DFT results

Formula; Symmetry; System; Functional; Remark; Result; experiment
lanthanum rhodium boride (LaRh3B2); P6/mmm, #191; -; DFT (PBE); -; net magnetic moment 0.0 μB/atom; -
0.7-micrometre layer of AlIn3P4 containing 1 × 10¹⁵ dopant atoms per cubic centimetre; -; -; VASP (mBJ); -; "breakdown voltage 47.8 V; electrons' ionisation threshold 3.37 eV"; -
InAs with 47% GaAs, doped with 10^19.15 cm⁻³ Be, grown at 900 °C with anion share 0.7; -; -; VASP (PBEsol with hybrid band edges); -; "log10 of the holes per cm³ 19.15; acceptor level 0.0173 eV; log10 of the compensating charge per cm³ 17.17; supersaturation -0.337 eV"; -
Pb2LaO3I; P21/m; -; HSE06+D3; -; "computed least direct gap 3.26 eV; density 8.09 g/cm³; energy above competing phases 20 meV/atom"; -
chromous chloride (CrCl2); P21/c, #14; -; r²SCAN+rVV10; -; net magnetic moment 0.0 μB/atom; -
niobium-doped WS2 with a dopant concentration of 10^20.3 cm⁻³, grown at 1100 °C and anion share 0.87; -; -; our DFT code (r²SCAN); in holes, at the solubility limit; log10 of the doping limit per cm³ 20.87; -
TaC on 2.5 nm HfO2 and 0.5 nm SiO2, oxygen plane with 3 C; -; -; VASP (PBE); -; "threshold voltage 0.321 V; log10 of the gate leakage -6.03 A/cm²; channel charge 5.95 10¹²/cm²; effective work function 4.53 eV"; -
sodium tin nitride (NaSnN); P63mc, #186; -; HSE06+D3; -; volume 17 Å³/atom; volume = 17.44 Å³/atom (220 K, diffraction)
sodium-doped SnSe with a dopant concentration of 10^16.3 cm⁻³, grown at 550 °C and anion share 1; -; -; our DFT code (r²SCAN); -; "log10 of the holes per cm³ 20.12; log10 of the compensating charge per cm³ 14.14; supersaturation -0.783 eV"; -
Pt5SbP; P4/mmm; (102) surface; DFT (r2SCAN); -; surface energy 0.6 J/m2; -
Ca3Cu2P2S; P63/mmc; -; r²SCAN+rVV10; -; computed band gap 0.1 eV; -
lithium lead chloride (Li5Pb2Cl13); P-1, #2; gap: HSE06, wavelength: 589, thickness: 500; an independent-particle absorption spectrum with spin-orbit coupling (r²SCAN, with HSE06's shift); -; "computed height of the onset of absorption above the band gap with spin-orbit coupling 0.04 eV; refractive index at 589 nm with spin-orbit coupling 2.07; birefringence at 589 nm with spin-orbit coupling 0.096"; -
potassium trichlorostannate (KSnCl3); Cmc21, #36; -; DFT (r2SCAN); -; "density 2.88 g/cm³; energy above competing phases 21 meV/atom; cohesive energy 3.19 eV/atom"; -
α-sodium molybdate; -; -; r²SCAN+U; -; "density 3.67 g/cm³; energy above competing phases -100 meV/atom"; density = 3.6 g/cm³ (cubic, H1_1 type)
PtTeS; P3m1, #156; -; hybrid DFT (HSE06); -; computed band gap 0.0 eV; -
Ni9S10; P-3m1; (0001) surface, no spin; DFT (PBE); -; work function 5.6 eV; -
langasite-type STGS; -; -; r²SCAN+U, scaled to measurement; -; energy of Mn⁴⁺'s ²E line from r2SCAN+U 1.85 eV; -
aluminium tantalate (AlTaO4); I41md, #109; -; DFT (r2SCAN); -; "shear modulus 129 GPa; Young's modulus 328 GPa"; -
LaEuAsSe; P4/mmm; -; the free ion's multiplets; -; free f ion's effective moment at 300 K 7.9 μB; -
NaCl-type protactinium monocarbide; -; -; DFT (PBE); -; formation energy -0.5 eV/atom; -
thorium iridium germanide (ThIrGe2); Cmcm, #63; -; DFT (r2SCAN); -; "density 11.75 g/cm³; energy above competing phases 24 meV/atom; cohesive energy 6.04 eV/atom; states at Fermi level 0.43 per eV per atom"; -
barium rhenium osmium phosphide (BaReOsP2); P4/nmm, #129; -; DFT (PBE); -; "density 9.34 g/cm³; energy above competing phases 38 meV/atom; cohesive energy 5.63 eV/atom; states at Fermi level 0.58 per eV per atom"; -
ordered Rb0.5Na0.5Li2Sb; R-3m, #166; (01-18)-oriented surface; HSE06, with the vacuum from r²SCAN+rVV10; -; "ionisation energy by HSE06 3.17 eV; electron affinity by HSE06 1.96 eV"; -
Si: the Si(001) surface with 2 P and 2 H added, structure 0d8880; -; -; DFT (r2SCAN); -; energy from the start -3.49 eV; -